Simulation summary

Crystal	Symmetry	System	Method	Remark	Result	observed
(100) CoAg3Cu2 surface	No. 12	8.2 Å film	MACE-MPA-0 (machine-learned potential)	-	surface energy 0.97 J/m2	-
(001) Zr4Ag surface	No. 139	10.6 Å film	MS-PBEl	doubtful: it includes the strain energy of another functional's geometry	surface energy 1.41 J/m2	-
GaAlS2Se	Cmc21	-	MS1	-	mean electron effective mass 0.34 m_e	-
(001) Ni3Al surface	No. 59	8.6 Å film	DFT (PBEsol)	-	surface energy 2.18 J/m2	-
CaCdI4	No. 12	Te_I (next to 1 Ca and 2 Cd), 1 in 24	r2SCAN+D3(BJ)	-	substitution energy 2.18 eV	-
Ca2Rh2Sb	C2/c	(100) surface, 14.4 Å film	r2SCAN meta-GGA	-	density of states within about 0.2 eV of the Fermi level 0.369 states/eV per atom	-
TaIrSi	No. 62	-	r2SCAN meta-GGA	-	lattice constant a 6.397 Å; lattice constant b 3.780 Å; lattice constant c 7.279 Å	a = 6.381, b = 3.787, c = 7.268 Å (diffraction, on the paper's own axes)
Hf3Ni2Si4	C2/m	-	DFT (PBEsol)	-	volume 14.7 Å³/atom	-
Cu3AsS4	P-43m	Cd substituting for As, 1 in 4	vdW-DF-C09	doubtful: it includes the strain energy of another functional's geometry	substitution energy -0.71 eV	-
InGaSSe	No. 31	-	HSE06 hybrid DFT	-	computed band gap 1.89 eV	-
Fe2Ni9As	No. 123	-	r2SCAN meta-GGA	-	density of states within about 0.4 eV of the Fermi level 0.654 states/eV per atom; spin polarisation near the Fermi level -49.36 %; largest spin moment on one atom 3.245 μB	-
Be2Hg5Te7	Cm	neutral Hg vacancy (site 4 of 5), 42-atom cell	WC	doubtful: the moment doesn't fit the electron count, so bands are partly filled on this k-mesh	computed gap between filled and empty levels 0.000 eV	-
YbRu2Si2	I4/mmm	(100) surface, 8.3 Å film	r2SCAN meta-GGA	-	work function 4.30 eV	-
Mg2Si	No. 225	S_Si, 1 in 16	r2SCAN meta-GGA	doubtful: the moment doesn't fit the electron count, so bands are partly filled on this k-mesh	net spin moment of the cell 0.507 μB; largest spin moment on one atom 0.011 μB	-
Au2GaSb	No. 122	-	DFT (PBEsol)	doubtful: the cell is unstable against strain in DFT	elastic constant C11 60.30 GPa; elastic constant C12 70.29 GPa; elastic constant C13 87.49 GPa; elastic constant C33 228.9 GPa; elastic constant C44 4.85 GPa	-
FePd5	-	thin (010)-oriented layer, about 11 Å thick, with Pt for the outermost Pd	HSE06 hybrid DFT	-	spin polarisation near the Fermi level -41.77 %; largest spin moment on one atom 3.823 μB	-
(11-20) CaPtGa surface	No. 187	8.6 Å film	r2SCAN+SOC	-	work function 3.75 eV	-
MgCd6Se6Te	No. 160	Mg_Cd^{×} (site 5 of 6), 42-atom cell	HSE06 hybrid DFT	-	computed widest gap near the Fermi level 1.457 eV; computed gap between filled and empty levels 1.457 eV	-
SnAg2InBi	No. 156	-	PET-MAD-S 1.6 (machine-learned potential)	-	shear modulus (Hill average) 11.23 GPa; Young's modulus (Hill average) 31.45 GPa; elastic constant C11 67.89 GPa; elastic constant C12 48.97 GPa; elastic constant C13 39.85 GPa; elastic constant C33 83.42 GPa	-
Hf3SiC	Cmcm	-	SevenNet-l3i5 (machine-learned potential)	-	formation energy -0.87 eV/atom	-
(100) Sc3Pd7 surface	No. 12	14.1 Å film	HSE06 hybrid DFT	doubtful: it includes the strain energy of another functional's geometry	surface energy 1.48 J/m2	-
ZrPdIn2	Cmcm	(001) surface, 10.4 Å film	HISS	doubtful: it includes the strain energy of another functional's geometry	surface energy 1.61 J/m2	-
Nb4BSi	P4/mcc	-	MACE-MPA-0 (machine-learned potential)	-	elastic constant C44 133.9 GPa; Poisson's ratio (Hill average) 0.291; longitudinal speed of sound in a polycrystal 6.850 km/s; transverse speed of sound in a polycrystal 3.720 km/s; elastic Debye temperature 498.3 K	-
Sn3Ge3Se5Te	P3m1	-	HSE06 hybrid DFT	-	computed widest gap near the Fermi level 0.278 eV; computed gap between filled and empty levels 0.278 eV	-